compound; space group; system; measured; functional; remark; result
Y-124 (Y-124); -; -; -; r2SCAN+rVV10; -; "isotropic shear modulus 52.7 GPa; polycrystalline Young's modulus E 139 GPa; Poisson's ratio of a randomly oriented polycrystal 0.316; elastic stiffness coefficient c11 295 GPa; elastic stiffness coefficient c12 82.1 GPa; elastic stiffness coefficient c13 115 GPa"
marcasite-type osmium diantimonide; -; -; volume = 21.24 Å³/atom (298 K, diffraction); vdW-DF2; -; V/N 24.4 A^3/atom
rock-salt strontium monotelluride; Fm-3m; after r2SCAN+rVV10 structural relaxation; smallest direct gap = 3.6 eV (optical spectroscopy); r2SCAN with spin-orbit coupling; -; calculated E_gap 1.85 eV
Sr-åkermanite (Sr2MgSi2O7); P-421m; -; volume = 13.81 Å³/atom (293 K, diffraction); PBE+D3; -; V/N 13.9 A^3/atom
sodium bromate; P2_13; -; refractive index = 1.617 (cubic, single crystal, at 579 nm); r2SCAN; of the electrons alone, at long wavelengths; "refractive index 1.63; refractive index anisotropy (Δn) 0.000"
copper(II) metaarsenite; P4_2/mbc; -; -; r2SCAN0; -; local spin moment on Cu 0.79 μB
antifluorite dimagnesium silicide; -; based on the r2SCAN crystal structure; electronic permittivity = 13.3 (300 K, quoted from Madelung's handbook); HSE06; on the structure from r²SCAN; electronic dielectric constant 12.9
thallium mercury chloride (TlHgCl3); Pnma; -; -; vdW-DF3-opt2; -; E_f -0.93 eV per atom